We ran r2SCAN+U on yttrium magnesium vanadium oxide (Y2MgVO6) in R-3 and found that its magnetisation is 0.11 T.
We ran r2SCAN on the Sc-Fe-Co compound Sc3FeCo8 in R3m and found that its magnetisation is 0.98 T and its spin polarisation at Fermi level is -66 %.
When KGe2VCl8 in P-1 is calculated with r2SCAN+U+rVV10, the magnetisation is 0.077 T.
We ran r2SCAN on Hf4MnRu3 in Pmmm and found that its magnetisation is 0.007 T and its spin polarisation at Fermi level is -20 %.
When Eu2TeI2 in R-3m is calculated with r2SCAN+rVV10, the magnetisation is 0.82 T.
We ran r2SCAN on Ba2Sr2Cu3CoO12 in Pm and found that its magnetisation is 0.20 T and its spin polarisation at Fermi level is -45 %.
When Ce2UNpN6 in P21/c is calculated with r2SCAN, the magnetisation is 0.24 T and the spin polarisation at Fermi level is 100 %.
We ran r2SCAN on the Nb-Co-Rh compound Nb2Co3Rh3 in Pmmm and found that its magnetisation is 0.37 T and its spin polarisation at Fermi level is -74 %.
We ran r2SCAN+U on aluminum neptunium fluoride (AlNpF6) in Fm-3m and found that its magnetisation is 0.33 T.
When Th3P4-type Pa3As4 is calculated with r2SCAN, the magnetisation is 0.21 T and the spin polarisation at Fermi level is 87 %.
When the Y-Rh-In compound Y4RhIn in C2/c is calculated with r2SCAN, the magnetisation is 0.014 T and the spin polarisation at Fermi level is 10 %.
When sodium manganese vanadium oxide (NaMn3V4O12) in C2/m is calculated with r2SCAN+U, the magnetisation is 1.05 T and the spin polarisation at Fermi level is 100 %.
When strontium lanthanum nickel oxide (SrLaNiO4) in I4mm is calculated with r2SCAN+U, the magnetisation is 0.13 T and the spin polarisation at Fermi level is 100 %.
We ran r2SCAN+U on perovskite EuMnO3 and found that its magnetisation is 2.05 T and its spin polarisation at Fermi level is 100 %.
We ran r2SCAN+rVV10 on C8H9CuN5O3S in P-1 and found that its magnetisation is 0.043 T.
We ran r2SCAN on cerium bismuth neptunium nitride (CeBiNpN2) in I4mm and found that its magnetisation is 0.32 T and its spin polarisation at Fermi level is 53 %.
When Mn2AuI8 in C2/m is calculated with r2SCAN+U+rVV10, the magnetisation is 0.25 T and the spin polarisation at Fermi level is 100 %.
We ran r2SCAN+U on thallium neptunium oxide (TlNp6O18) in P1 and found that its magnetisation is 0.026 T.
When europium manganese antimonide (EuMn2Sb2) in P-3m1 is calculated with r2SCAN+rVV10, the magnetisation is 0.61 T and the spin polarisation at Fermi level is 86 %.
When cesium gallium neptunium bromide (Cs2GaNpBr6) in C2/m is calculated with r2SCAN+U, the magnetisation is 0.12 T.
When PbZnBP2O9 in P-1 is calculated with r2SCAN, the magnetisation is 0.069 T.
We ran r2SCAN on the Co-Ni compound CoNi4 in I4/m and found that its magnetisation is 1.05 T and its spin polarisation at Fermi level is -77 %. When Ni0.8Co0.2 (alloy, fcc, Fm-3m) is measured, the saturation magnetisation is 0.91 T.
When L21 Co2HfSn is calculated with r2SCAN, the magnetisation is 0.39 T and the spin polarisation at Fermi level is 100 %. In experiments on Co2HfSn (Fm-3m), the saturation moment per atom is 0.3875 μB.
When the Mn-Pd-Sn compound MnPd6Sn in P4/mmm is calculated with r2SCAN, the magnetisation is 0.44 T and the spin polarisation at Fermi level is -7 %.
When the Ba-Mg-Au compound Ba8Mg2Au in C2/m is calculated with r2SCAN, the magnetisation is 0.035 T and the spin polarisation at Fermi level is 24 %.
We ran r2SCAN+U on Mn3Cr(PO4)6 in R3 and found that its magnetisation is 0.26 T.
We ran r2SCAN+rVV10 on plutonium bromide (PuBr4) in C2/m and found that its magnetisation is 0.28 T.
We ran r2SCAN on CaMnNiP2 in I-4m2 and found that its magnetisation is 0.52 T and its spin polarisation at Fermi level is -12 %.
When cesium barium chromium fluoride (CsBaCrF6) in Imma is calculated with r2SCAN+U, the magnetisation is 0.21 T.
We ran r2SCAN on Cs4KPu3O12 in Immm and found that its magnetisation is 0.098 T.
We ran r2SCAN+U on francium chromium fluoride (Fr3CrF6) in Fm-3m and found that its magnetisation is 0.16 T.
When hollandite-type RbCr4O8 is calculated with r2SCAN+U, the magnetisation is 0.73 T and the spin polarisation at Fermi level is 100 %.